Computed values

With PBE, we obtain for GeHfCSn (R3m) an average volume per atom of 20 A^3/atom. With Stillinger-Weber (force field), we obtain for CdHgSSe (Pmm2) ((001)-plane biaxial strain: +3.6%) an average volume per atom of 27 A^3/atom. With optB88-vdW, we obtain for zinc (R-3m) an average volume per atom of 14 A^3/atom. In experiments on Zn (P63/mmc), the volume is 15.21 Å³/atom (diffraction). With PET-OMAD-S (machine-learned potential), we obtain for VHfCN (R3m) an average volume per atom of 10 A^3/atom. Calculations on Ti4MoN5 (R-3m) with PBE yield an average volume per atom of 10 A^3/atom. With AM05, we obtain for GaAlBN3 (P3m1) an average volume per atom of 9 A^3/atom. With PBEsol, we obtain for L10 FeNi ((001)-plane biaxial strain: +2%) an average volume per atom of 11 A^3/atom. In experiments on unstrained FeNi (P4/mmm), the volume is 11.49 Å³/atom (diffraction). With PBEsol, we obtain for Li2Sb2O3Te3 (R3) (-1% uniaxial strain along [0001]) an average volume per atom of 20 A^3/atom. With PBE, we obtain for ZrTa2 (Fmmm) an average volume per atom of 20 A^3/atom. With r2SCAN, we obtain for K2SnWO6 (Fm-3m) an average volume per atom of 13 A^3/atom. Calculations on ordered Mo0.5W0.5O3 (P4mm) ((110)-plane biaxial strain: -1.2%) with CHGNet 0.3.0 (machine-learned potential) yield an average volume per atom of 14 A^3/atom. With EAM (force field), we obtain for FeCoNiPb (F-43m) an average volume per atom of 16 A^3/atom. Calculations on WMo2 (Fmmm) (-1% biaxial strain in the (100) plane) with CHGNet 0.3.0 (machine-learned potential) yield an average volume per atom of 16 A^3/atom. With SevenNet-0 (machine-learned potential), we obtain for PtNi3Al4 (P4/mmm) (ε_[110] = -3%, uniaxial) an average volume per atom of 13 A^3/atom. With rVV10, we obtain for Sn3Cd3SeS2Te3 (Cm) an average volume per atom of 28 A^3/atom. With PBE+U, we obtain for MgAg5VO6 (P-31c) an average volume per atom of 13 A^3/atom.